compound & symmetry & system & functional & remark & result & measured \\
\hline
cubic MoPtSi & F-43m & - & DFT-r2SCAN & - & D(E) averaged from about 0.2 eV below to about 0.2 eV above EF 1.251 states/eV per atom; mean carrier speed at the Fermi energy 2.466 10⁵ m/s & - \\
cubic barium zirconate & Pm-3m & (111) plane strained biaxially by +2%, remaining dimensions unchanged & GW (G0W0 from PBEsol) & - & calculated electronic band gap 4.45 eV & unstrained BaZrO3 (Pm-3m): band gap = 4.93 eV (powder, diffuse reflectance) \\
body-centered cubic titanium & - & - & DFT-PBEsol & - & theoretical density 4.817 g/cm3; mean nearest-neighbour distance 2.778 angstrom; unit-cell edge length a 3.208 angstrom; average distance from the Ti site to its 8 nearest neighbors 2.778 angstrom & density = 4.31 g/cm³ (β, cubic), a = 3.33 Å (β (bcc)) \\
orthorhombic zinc germanium nitride & Ima2 & - & PET-MAD-S 1.6 (machine-learned potential) & without LO-TO splitting & highest phonon wavenumber at q = 0 (without LO–TO splitting) 888 1/cm & ZnGeN2 (Pna21): highest zone-centre phonon = 785.9 cm⁻¹ (single crystal, polarized micro-Raman) \\
rhombohedral CuAlC2O6 & R-3 & - & DFT-PBE & - & enthalpy of formation -1.56 eV atom⁻¹ & - \\
rhombohedral PZT 50/50 & R3m & - & DFT (LDA) & doubtful: it includes the strain energy of another functional's geometry & energy difference ΔE with respect to the P4/mmm phase -43.48 meV/atom & - \\
fcc nickel & - & - & DFT (LDA) & - & volume per atom 10.0 A^3/atom & volume = 10.94 Å³/atom (293 K, diffraction) \\
cubic MnRh2Lu & Fm-3m & - & LAK & - & D(E) averaged from about 0.2 eV below to about 0.2 eV above EF 0.355 states/eV per atom; mean carrier speed at the Fermi energy 4.647 10⁵ m/s; spin polarisation near the Fermi level 29.50 %; maximum atom-resolved spin moment 3.978 μB & - \\
orthorhombic MgCaF4 & Cmmm & - & SevenNet-l3i5 (machine-learned potential) & without LO-TO splitting & highest phonon wavenumber at q = 0 (without LO–TO splitting) 468 1/cm & - \\
orthorhombic InB5N4P2 & Amm2 & - & DFT (LDA) & - & D(E) averaged from about 0.4 eV below to about 0.4 eV above EF 0.139 states/eV per atom & - \\
cubic cesium tin iodide & - & - & DFT-PBEsol & - & bulk modulus B0 18 GPa & - \\
hexagonal CrNiAs & P-62m & - & revPBE & - & volume per atom 14.2 A^3/atom & volume = 13.09 Å³/atom (diffraction) \\